K₂NbO₆Ta [Pm] by HSE06 -> calculated widest gap near the Fermi level 3.212 eV, calculated gap between filled and empty levels 3.212 eV [experiment: KTa0.5Nb0.5O3 (alloy): band gap = 3.6 eV]
yttrium platinum antimonide [F4̄3m], Co at the Pt position, substitution level 1/16 by r²SCAN -> calculated widest gap near the Fermi level 0.556 eV, calculated gap between filled and empty levels 0.000 eV [experiment: undoped YPtSb (F-43m): band gap = 0.16 eV (high-temperature resistivity)]
Cd₃S₅SeZn₃ [P3m1], neutral vacancy on the Zn sublattice (next to 3 S and 1 Se), calculated in a cell of 36 atoms by PBE+D3 (remark: doubtful: the moment doesn't fit the electron count, so bands are partly filled on this k-mesh) -> calculated widest gap near the Fermi level 1.381 eV, calculated gap between filled and empty levels 0.000 eV
Ga₂SSe [P6̄m2] by MS2 -> calculated widest gap near the Fermi level 1.478 eV, calculated gap between filled and empty levels 1.478 eV
In₃N₁₄Sc₆SiY₆ [Cm] by LDA -> calculated widest gap near the Fermi level 0.304 eV, calculated gap between filled and empty levels 0.000 eV
MgO₆Zn₅ [Cm] by HSE06 -> calculated widest gap near the Fermi level 2.891 eV, calculated gap between filled and empty levels 2.891 eV
InGaS3 [R3c] by GGA-PBEsol -> calculated widest gap near the Fermi level 0.350 eV, calculated gap between filled and empty levels 0.350 eV [experiment: InGaS3 (P61): band gap = 2.73 eV (imaging spectroscopic ellipsometry)]
MnTe₃Zn₂ [Cm], Cl at the Te position (next to 2 Mn and 2 Zn), substitution level 1/18 by PBE0 -> calculated widest gap near the Fermi level 2.083 eV, calculated gap between filled and empty levels 0.934 eV, net spin moment of the cell 1 μB, largest spin moment on one atom 4.492 μB
beta-magnesium sulfate by GGA-PBE -> calculated widest gap near the Fermi level 5.875 eV, calculated gap between filled and empty levels 5.875 eV
MgPbSSe [Cm], Cl substituting for S, under -1.6% of biaxial strain in the (11-20) plane, 11.1% Cl by GGA-PBEsol -> calculated widest gap near the Fermi level 0.804 eV, calculated gap between filled and empty levels 0.000 eV
lithium chromium oxide [C2/m] by GGA-PBE -> calculated widest gap near the Fermi level 1.491 eV, calculated gap between filled and empty levels 1.491 eV
Al₂AsP [R3m], biaxial ε_∥ = +4.5% in (0001) ∥ {111}_cubic by r2SCAN+D3(BJ) -> calculated widest gap near the Fermi level 1.547 eV, calculated gap between filled and empty levels 1.547 eV
As₂OSr₄ [I4/mmm] by HSE06 -> calculated widest gap near the Fermi level 1.850 eV, calculated gap between filled and empty levels 1.850 eV
GeO₆Sr₂Ti [Fm3̄m] by r²SCAN -> calculated widest gap near the Fermi level 3.235 eV, calculated gap between filled and empty levels 3.235 eV
YScSiO5 [C2], neutral Y interstitial, 32-atom cell by vdW-DF2 -> calculated widest gap near the Fermi level 3.683 eV, calculated gap between filled and empty levels 0.139 eV
SnSi3C4 [R3m], Ge substituting for Sn, 1 in 4 by HSE06@PBE -> calculated widest gap near the Fermi level 1.516 eV, calculated gap between filled and empty levels 1.516 eV